Simulation summary

| Crystal | Space group | Case | measured | Method | Remark | Result |
|---|---|---|---|---|---|---|
| cubic perovskite MoPbO<sub>3</sub> | Pm-3m | - | - | DFT-r2SCAN | - | electronic density of states near the Fermi level (within about 0.2 eV) 0.405 states/eV per atom |
| tetragonal zirconium trialuminide | - | at 2.5 GPa | ZrAl3 (I4/mmm) at ambient pressure: melting point = 1850 K (roughly) | DFT-r2SCAN | - | electronic density of states near the Fermi level (within about 0.2 eV) 0.250 states/eV per atom; temperature of fusion (T<sub>fus</sub>) 2015 K |
| PbAu<sub>3</sub> | Pmmn | - | - | DFT-r2SCAN | - | electronic density of states near the Fermi level (within about 0.2 eV) 0.284 states/eV per atom |
| AlFeO<sub>2</sub>Cl<sub>2</sub> | - | 2D slab | - | DFT-PBEsol | not the ground state; doubtful | electronic density of states near the Fermi level (within about 0.2 eV) 0.523 states/eV per atom |
| InCu | Pm-3m | - | - | WC | - | electronic density of states near the Fermi level (within about 0.2 eV) 0.398 states/eV per atom; ⟨v<sub>F</sub>⟩ 10.98 10⁵ m/s |
| Ba2TaIrO6 | P4/mmm | +3% biaxial strain in the (001) plane | - | DFT-r2SCAN | - | electronic density of states near the Fermi level (within about 0.2 eV) 0.174 states/eV per atom; total energy per atom referenced to zero strain 28.04 meV/atom; average in-plane normal stress (+ tensile, − compressive) 10.61 GPa |
| TiS (titanium monosulfide) | P4/nmm | - | - | DFT-PBE | - | electronic density of states near the Fermi level (within about 0.2 eV) 0.847 states/eV per atom; ⟨v<sub>F</sub>⟩ 2.533 10⁵ m/s; Drude plasma energy ħω_p averaged over directions 4.207 eV; bare in-plane plasma frequency ω<sub>p</sub>,ab 5.044 eV; free-carrier plasma energy in the c direction 1.488 eV; direction-averaged ρλ 10.20 10⁻¹⁶ Ω m² |
| D022 niobium trialuminide | I4/mmm | - | - | vdW-DF-cx | - | electronic density of states near the Fermi level (within about 0.2 eV) 0.132 states/eV per atom |
| In<sub>2</sub>B<sub>2</sub>N<sub>3</sub>P | P3m1 | - | - | PBE+D3(BJ) | - | electronic density of states near the Fermi level (within about 0.2 eV) 0.278 states/eV per atom |
| InNbScC | P6<sub>3</sub>mc | - | - | WC | - | electronic density of states near the Fermi level (within about 0.2 eV) 0.349 states/eV per atom |
| Ni (nickel) | Fd-3m | - | Ni (Fm-3m): ordered moment = 0.62 μB (for Ni, neutron scattering) | DFT (LDA) | - | electronic density of states near the Fermi level (within about 0.2 eV) 2.037 states/eV per atom; spin polarization P close to the Fermi level -55.90 %; maximum site-projected spin moment 0.446 μB |
| β′-AgZn | Pm-3m | +0.75% shear strain between [001] and [110] | - | PW91 | - | electronic density of states near the Fermi level (within about 0.2 eV) 0.244 states/eV per atom; ⟨v<sub>F</sub>⟩ 14.15 10⁵ m/s |
| L10 ZnPd | P4/mmm | - | - | DFT-r2SCAN | - | electronic density of states near the Fermi level (within about 0.2 eV) 0.205 states/eV per atom; ⟨v<sub>F</sub>⟩ 11.85 10⁵ m/s |
| Fe (iron) | Fm-3m | - | Fe (Im-3m): shear modulus = 83 GPa (298 K); Fe (α, bcc, Im-3m): Young's modulus = 207 GPa (298 K) | rVV10 | doubtful | electronic density of states near the Fermi level (within about 0.2 eV) 1.737 states/eV per atom; ⟨v<sub>F</sub>⟩ 3.569 10⁵ m/s; Voigt–Reuss–Hill shear modulus 172.8 GPa; VRH Young's modulus 432.7 GPa; elastic tensor component C<sub>11</sub> 428.7 GPa; elastic tensor component C<sub>12</sub> 221.4 GPa |
| NbTiN<sub>2</sub> | P-6m2 | - | - | DFT-r2SCAN | - | electronic density of states near the Fermi level (within about 0.2 eV) 0.454 states/eV per atom; ⟨v<sub>F</sub>⟩ 3.711 10⁵ m/s |
| MoTaS<sub>4</sub> | P-6m2 | - | - | DFT-PBE | - | electronic density of states near the Fermi level (within about 0.2 eV) 0.385 states/eV per atom |
| RbO | Fm-3m | - | - | DFT-r2SCAN | - | electronic density of states near the Fermi level (within about 0.2 eV) 3.717 states/eV per atom; ⟨v<sub>F</sub>⟩ 1.258 10⁵ m/s; total-energy difference E − E_P-62m 691.2 meV/atom |
| Hg<sub>6</sub>YLu | R-3m | - | - | DFT-r2SCAN | - | electronic density of states near the Fermi level (within about 0.2 eV) 0.352 states/eV per atom |
| MoVTe2Se2 | P3m1 | +1.5% biaxial strain in the (0001) plane, other dimensions held | - | DFT (LDA) | - | electronic density of states near the Fermi level (within about 0.2 eV) 0.334 states/eV per atom; spin polarization P close to the Fermi level -41.44 %; maximum site-projected spin moment 0.864 μB; total energy per atom referenced to zero strain 5.598 meV/atom; average in-plane normal stress (+ tensile, − compressive) 2.662 GPa |
| Mg (magnesium) | Fm-3m | - | Mg (P63/mmc): Young's modulus = 45 GPa (soft); Mg (hcp, P63/mmc): shear modulus = 17 GPa | AM05 | - | electronic density of states near the Fermi level (within about 0.2 eV) 0.463 states/eV per atom; Voigt–Reuss–Hill shear modulus 17.18 GPa; VRH Young's modulus 44.77 GPa; elastic tensor component C<sub>11</sub> 49.16 GPa; elastic tensor component C<sub>12</sub> 32.13 GPa; elastic tensor component C<sub>44</sub> 27.40 GPa |
| W2IrPt | Pmm2 | - | - | DFT-PBEsol | - | electronic density of states near the Fermi level (within about 0.2 eV) 0.475 states/eV per atom; ⟨v<sub>F</sub>⟩ 5.514 10⁵ m/s |
| Al<sub>2</sub>IrNiRu | I4mm | - | - | DFT-PBE | - | electronic density of states near the Fermi level (within about 0.2 eV) 0.981 states/eV per atom |
| In<sub>3</sub>PSb<sub>2</sub> | P3m1 | - | - | DFT-PBEsol | - | electronic density of states near the Fermi level (within about 0.2 eV) 0.055 states/eV per atom; Voigt–Reuss–Hill shear modulus 22.13 GPa; VRH Young's modulus 57.57 GPa; elastic tensor component C<sub>11</sub> 80.42 GPa; elastic tensor component C<sub>12</sub> 33.39 GPa; elastic tensor component C<sub>13</sub> 28.69 GPa |
| InB<sub>2</sub>PAs<sub>2</sub> | P3m1 | on the lattice of GaB2PAs2 | - | DFT-PBEsol | - | electronic density of states near the Fermi level (within about 0.2 eV) 0.133 states/eV per atom |